DFT results

When NaAgS (Cmme) is calculated with r²SCAN, the heat of formation is -0.74 eV/atom.
When Hg4SSe2Te (R3m) is calculated with GGA-PBEsol, the bulk modulus B0 is 50 GPa.
We ran r²SCAN on ScYC (P2/m) and found that its electronic density of states near the Fermi level (within about 0.4 eV) is 0.691 states/eV per atom, its frequency of the highest optical mode at Γ in the computed cell is 545.6 1/cm and its energy relative to the composition-weighted average of Y2C and Sc2C in their R-3m forms is 21.98 meV per atom.
When ZrPt2Ni (P4/mmm) is calculated with r2SCAN+SOC, the electronic density of states near the Fermi level (within about 0.2 eV) is 0.253 states/eV per atom.
We ran r²SCAN on ordered Cs0.5Rb1.5KAs (P3m1) (under an applied pressure of 1 GPa) and found that its lattice parameter along the a axis is 5.778 Å, its c is 10.79 Å, its volumetric mass density is 3.286 g/cm³, its nearest-neighbor distance averaged over all atoms is 3.450 Å, its minimum first-shell distance around As is 3.336 Å and its d_max from As to its first coordination shell is 3.806 Å.
When La2SbTe (R3m) is calculated with optB88-vdW, the cell volume per atom is 35.5 Å³/atom.
We ran LDA on wurtzite cadmium oxide (+3% (10-10) biaxial strain) (remark: without LO-TO splitting) and found that its highest optical phonon frequency at Γ is 459 1/cm. In the lab, unstrained CdO (rocksalt, Fm-3m) shows a highest zone-centre phonon of 262 cm⁻¹ (infrared measurements).
When AlPd3 (I4/mcm) is calculated with HSEsol+SOC, the calculated energy gap is 0.00 eV.
When VWCN (Pmn21) is calculated with LAK, the calculated energy gap is 0.00 eV.
We ran LDA on L12 TiZn3 (Pm-3m) and found that its electronic density of states near the Fermi level (within about 0.2 eV) is 0.759 states/eV per atom, its mean Fermi velocity ⟨vF⟩ is 3.683 10⁵ m/s, its G_VRH is 54.08 GPa, its Young's modulus E in the Hill approximation is 142.0 GPa, its C11 is 159.5 GPa and its C12 is 109.7 GPa.
We ran GGA-PBEsol on Cr2NbC2 (R-3m) ([1-100] axis strained uniaxially by +0.75%) and found that its cell volume per atom is 10.3 Å³/atom.
When Nb3Ga (Pmmn) is calculated with HSE06, the calculated energy gap is 0.00 eV. In the lab, Nb3Ga (A15, Pm-3n) shows a band gap of 0 eV (a metal, no gap).
When TaSn2S3Te3 (P3m1) is calculated with rVV10, the cell volume per atom is 26.6 Å³/atom.
We ran r²SCAN on ordered Cs0.5Rb0.5LaO2 (P-6m2) and found that its heat of formation is -2.87 eV/atom.
When yttrium zirconate (C2/m) is calculated with PET-MAD-S 1.6 (machine-learned potential), the average lattice thermal conductivity at 300 K is 3.951 W m⁻¹ K⁻¹ and the direction-averaged lattice contribution to the thermal conductivity at 300 K with every element isotopically pure is 3.958 W m⁻¹ K⁻¹.
When MgSrO2 (P4/nmm) is calculated with r²SCAN, the volumetric mass density is 4.372 g/cm³, the nearest-neighbor distance averaged over all atoms is 2.105 Å, the lattice parameter along the a axis is 3.817 Å, the c is 7.504 Å and the average of the 14 shortest interatomic distances from the Sr site is 2.991 Å.
When Au2Cu2SnSb (I4mm) is calculated with GGA-PBEsol, the cell volume per atom is 18.0 Å³/atom.
When Zn2Pt2Si (P-3m1) (at the lattice parameters of Pt2Zn2Ge) is calculated with r²SCAN, the electronic density of states near the Fermi level (within about 0.2 eV) is 0.314 states/eV per atom, the direction-averaged Drude plasma frequency is 6.420 eV, the in-plane Drude plasma frequency is 6.983 eV, the ħω_p,c is 5.110 eV, the ρ0λ averaged over transport directions is 11.08 10⁻¹⁶ Ω m² and the basal-plane resistivity scaling figure of merit (ρ0λ) is 9.705 10⁻¹⁶ Ω m².
When Y3NO3 (R-3m) is calculated with GGA-PBEsol, the hole effective mass (harmonic mean over directions) is 0.870 m₀, the G_VRH is 51.12 GPa, the Young's modulus E in the Hill approximation is 136.9 GPa, the C11 is 212.9 GPa and the C12 is 116.0 GPa.
When BiLi2KS4 (I-42m) is calculated with HSE06, the calculated energy gap is 2.22 eV.
When Sc2GaAlN4 (P2/m) (+2% uniaxial strain along [100]) is calculated with HSE06, the calculated energy gap is 2.30 eV.
When bismuth dioxide (C2/c) (uniaxial [100] strain of -2.4%, laterally clamped) is calculated with r²SCAN, the calculated energy gap is 1.71 eV. Experiment gives unstrained BiO2 (C2/c) an optical gap of 2.0 eV (at an unstated temperature).
When Zn4Cu2Mg (I4/mmm) is calculated with HSE06, the calculated energy gap is 0.00 eV.
We ran PET-OMAD-S (machine-learned potential) on Ir4Al3Sc (Im-3m) and found that its heat of formation is -0.95 eV/atom.
We ran r²SCAN on CsCl-type ruthenium monosilicide ([111] axis strained uniaxially by -3.6%) and found that its cell volume per atom is 12.3 Å³/atom.
When ordered Ca2AsCl0.5I0.5 (R-3m) is calculated with PBEsol+D3(BJ), the effective mass of electrons is 0.39 m₀.
We ran r²SCAN on VTlCs2Se4 (I-42m) (under an applied pressure of 0.5 GPa) and found that its cell volume per atom is 35.0 Å³/atom.
When In4As3Bi (P-43m) is calculated with GGA-PBEsol, the longitudinal acoustic velocity (polycrystalline average) is 3.600 km/s, the vt (polycrystal) is 1.915 km/s and the Debye temperature derived from elastic moduli is 203.9 K.
When BiSb3S6 (Cm) is calculated with SCAN+rVV10, the cell volume per atom is 25.6 Å³/atom.
When ZrMn2O6 (P-31m) (at 2.5 GPa) is calculated with r²SCAN (remark: not the ground state; without LO-TO splitting), the highest optical phonon frequency at Γ is 778 1/cm.
When ordered Mg0.5Zn0.5Y2ScN (I4/mmm) is calculated with r2SCAN+D3(BJ), the electronic density of states near the Fermi level (within about 0.4 eV) is 0.584 states/eV per atom.
We ran GGA-PBEsol on MgBaSe2 (Cmcm) and found that its effective mass of electrons is 0.44 m₀.